Simulation summary

* ScInO3 (R32), R32 order with 12% unlike pairs: MACE-MPA-0 (machine-learned potential) energy relative to the R3c order -4.793 meV/atom
* HgF2 (Fm-3m): GGA-PBEsol bulk modulus 101 GPa; vs expt.: bulk modulus = 94.4 GPa (powder, high-pressure X-ray diffraction)
* GaBO3 (R-3c), on the lattice of InBO3: optB88-vdW computed band gap 1.62 eV
* ordered NiSe0.25Te0.75 (P-3m1), P-3m1 order with 25% unlike pairs: MACE-MPA-0 (machine-learned potential) energy relative to the P-6m2 order 6.681 meV/atom
* TiN (titanium(III) nitride), -0.75% biaxial strain in the (001) plane: PBE+D3(BJ)-ATM (remark: without LO-TO splitting) top optical phonon 555 cm-1
* Cd3Br4Cl2 (P-1), -2.4% biaxial strain in the (100) plane: rev-vdW-DF2 volume 27.1 Å³/atom
* Cr3PdN (Pm-3m): PET-OMat-S (machine-learned potential) volume 11.6 Å³/atom
* rock-salt BaSe (Fm-3m), at 1.5 GPa: HSE06@PBE computed band gap 2.75 eV; vs expt.: BaSe (Fm-3m) at ambient pressure: band gap = 3.6 eV
* Ni2AgCu3 (Pm): GGA-PBE density of states within about 0.2 eV of the Fermi level 0.622 states/eV per atom
* TeMoO6 (Pmm2), at 12 GPa: GGA-PBE density of states within about 0.2 eV of the Fermi level 0.025 states/eV per atom
* hexagonal lanthanum sesquioxide, -1.5% biaxial strain in the (11-20) plane: r2SCAN meta-GGA mean electronic relative permittivity 4.518, long-wavelength refractive index (mean over directions) 2.126; vs expt.: unstrained La2O3 (P-3m1): electronic permittivity = 4 (refractive index squared), refractive index = 1.89 (at 2000 nm)
* La3FeWO9 (P6_3): r2SCAN meta-GGA net moment 0.00 μB/atom